| formula | symmetry | case | theory | remark | result | lab value |
|---|---|---|---|---|---|---|
| Sm3InN | Pm-3m, No. 221 | Sn_{In}, 1 in 8 | PBEsol | - | density of electronic states g(E) within roughly 0.4 eV on either side of the Fermi level 4.099 states/eV per atom; spin polarization P close to the Fermi level 84.65 %; total magnetic moment per cell 136.8 μB; highest spin moment of any atom 5.353 μB | - |
| FeCo2Ga | Fm-3m, No. 225 | - | PBEsol | doubtful: the average over energy may be far from the value at the Fermi level itself, and can even change the other way | density of electronic states g(E) within roughly 0.4 eV on either side of the Fermi level 0.480 states/eV per atom; spin polarization P close to the Fermi level -8.43 % | - |
| PtSTe | C2/m, No. 12 | neutral Pt_{S}, 36-atom cell | rVV10 | - | density of electronic states g(E) within roughly 0.4 eV on either side of the Fermi level 0.282 states/eV per atom | - |
| Pt5S3Se6Te | P3m1, No. 156 | - | vdW-DF2 | - | density of electronic states g(E) within roughly 0.4 eV on either side of the Fermi level 0.269 states/eV per atom | - |
| Ca3Ag8Ga | Cm, No. 8 | neutral Ga_{Ca} (next to 12 Ag and 4 Ca), 36-atom cell | LDA | - | density of electronic states g(E) within roughly 0.4 eV on either side of the Fermi level 0.422 states/eV per atom | - |
| Ba3Pt3Ga | P-1, No. 2 | - | PBEsol | - | density of electronic states g(E) within roughly 0.4 eV on either side of the Fermi level 0.457 states/eV per atom | - |
| Ca2Rh2As | P-1, No. 2 | Bi_{As}, 1 in 6 | HSE06 | - | density of electronic states g(E) within roughly 0.4 eV on either side of the Fermi level 0.222 states/eV per atom | - |
| Sc3Pd4Ag | R-3m, No. 166 | Co_{Pd} (next to 3 Ag, 6 Pd and 5 Sc), 1 in 16 | r2SCAN | - | density of electronic states g(E) within roughly 0.4 eV on either side of the Fermi level 0.585 states/eV per atom | - |
| Ag3SiTe4 | Pmn21, No. 31 | - | r2SCAN | - | density of electronic states g(E) within roughly 0.4 eV on either side of the Fermi level 0.524 states/eV per atom | - |
| Fe2Al3Si | Fd-3m, No. 227 | Ge_{Si}, 1 in 4 | r2SCAN-L | - | density of electronic states g(E) within roughly 0.4 eV on either side of the Fermi level 0.581 states/eV per atom | - |
| Au4In5Sn3 | Fmm2 | neutral Au vacancy, 24-atom cell | HSE12s | doubtful | density of electronic states g(E) within roughly 0.4 eV on either side of the Fermi level 0.304 states/eV per atom | - |
| Sr2Fe2OS2F2 | I4/mmm, No. 139 | - | r2SCAN | - | density of electronic states g(E) within roughly 0.4 eV on either side of the Fermi level 0.265 states/eV per atom; spin polarization P close to the Fermi level -56.50 %; highest spin moment of any atom 3.509 μB | ordered moment 3.3 μB (for Fe, give or take 0.1, taking the structure to be a non-collinear two-k one, at 12 to 20 K, by neutron diffraction, on a powder) |
| Ca2Mg3Ga | R-3m, No. 166 | Sn_{Ga}, 1 in 4 | HSE06 | - | density of electronic states g(E) within roughly 0.4 eV on either side of the Fermi level 0.503 states/eV per atom | - |
| 4H-NbSe2 | - | - | r2SCAN | - | density of electronic states g(E) within roughly 0.4 eV on either side of the Fermi level 0.721 states/eV per atom | - |
| MgRu4FeGa2 | P4/mmm | neutral Mg-on-Ga antisite (14-fold site), 32-atom cell | r2SCAN | not the ground state | density of electronic states g(E) within roughly 0.4 eV on either side of the Fermi level 0.809 states/eV per atom; spin polarization P close to the Fermi level 17.22 %; total magnetic moment per cell 8.502 μB; highest spin moment of any atom 2.692 μB | - |
| Ba2Pd3Ga4Sn | C222 | Al substituting for Ga (site 1 of 3), 1 in 12 | r2SCAN | - | density of electronic states g(E) within roughly 0.4 eV on either side of the Fermi level 0.513 states/eV per atom | - |
| YbBi2O4I | P4/mmm, No. 123 | neutral Bi_{I}, 32-atom cell | r2SCAN | doubtful | density of electronic states g(E) within roughly 0.4 eV on either side of the Fermi level 1.510 states/eV per atom | - |
| Ge3Si3C2 | Pmm2 | neutral Si vacancy (site 2 of 3), 32-atom cell | TM | - | density of electronic states g(E) within roughly 0.4 eV on either side of the Fermi level 0.145 states/eV per atom | - |
| SrCo2Ga3 | Cmcm, No. 63 | Fe_{Co}, 1 in 8 | HSE06 | doubtful: the cells may be in different spin or electronic states, so their differences needn't come from the stated change | density of electronic states g(E) within roughly 0.4 eV on either side of the Fermi level 0.276 states/eV per atom; total magnetic moment per cell 14.12 μB | - |
| Sc3Ru2Pt | P-3m1, No. 164 | - | r2SCAN-L | - | density of electronic states g(E) within roughly 0.4 eV on either side of the Fermi level 0.415 states/eV per atom | - |
| GeSi15 | R3 | Al substituting for Si (site 5 of 7), 1 in 30 | r2SCAN+SOC | doubtful | density of electronic states g(E) within roughly 0.4 eV on either side of the Fermi level 0.136 states/eV per atom | - |
| TaNb5As3P3 | Imm2, No. 44 | - | vdW-DF2 | - | density of electronic states g(E) within roughly 0.4 eV on either side of the Fermi level 0.290 states/eV per atom | - |
| Eu3Cu2Zn2P4 | P-3m1, No. 164 | Sb_{P} (4-fold site), 1 in 12 | PBEsol | - | density of electronic states g(E) within roughly 0.4 eV on either side of the Fermi level 1.742 states/eV per atom; spin polarization P close to the Fermi level 94.88 %; total magnetic moment per cell 62.98 μB; highest spin moment of any atom 6.769 μB | - |
| Nb5Se2 | I4/mmm, No. 139 | - | r2SCAN+D3(BJ)-ATM | - | density of electronic states g(E) within roughly 0.4 eV on either side of the Fermi level 0.688 states/eV per atom | - |
| NiAs-type AlP | P63/mmc | - | PBEsol | doubtful | density of electronic states g(E) within roughly 0.4 eV on either side of the Fermi level 0.210 states/eV per atom | - |
| Zr4FeNi | I422, No. 97 | Co_{Fe}, 1 in 4 | SG4 | - | density of electronic states g(E) within roughly 0.4 eV on either side of the Fermi level 1.191 states/eV per atom | - |
| Sc4ZrZn | P4/mmm, No. 123 | Ag_{Zn}, 1 in 4 | HSE06 | - | density of electronic states g(E) within roughly 0.4 eV on either side of the Fermi level 0.873 states/eV per atom | - |
| Sc2InHf2N5 | C2/m, No. 12 | neutral V_{N} (next to 3 Hf and 3 In), 30-atom cell | HSE06 | - | density of electronic states g(E) within roughly 0.4 eV on either side of the Fermi level 0.133 states/eV per atom | - |
| Fe3Pt4Ni2 | C2/m | - | optB88-vdW | - | density of electronic states g(E) within roughly 0.4 eV on either side of the Fermi level 0.938 states/eV per atom; spin polarization P close to the Fermi level -38.16 %; highest spin moment of any atom 3.084 μB | - |
| rocksalt GaTe | - | Pb_{Ga}, 1 in 27 | r2SCAN-L | doubtful | density of electronic states g(E) within roughly 0.4 eV on either side of the Fermi level 0.485 states/eV per atom | - |
| Zr3CoPtNiAl3 | P3, No. 143 | neutral Al_{Zr}, 27-atom cell | HSE06 | - | density of electronic states g(E) within roughly 0.4 eV on either side of the Fermi level 0.343 states/eV per atom | - |
| MgPt2Ga | P4/mmm, No. 123 | neutral V_{Pt}, 32-atom cell | HSE06 | - | density of electronic states g(E) within roughly 0.4 eV on either side of the Fermi level 0.225 states/eV per atom | - |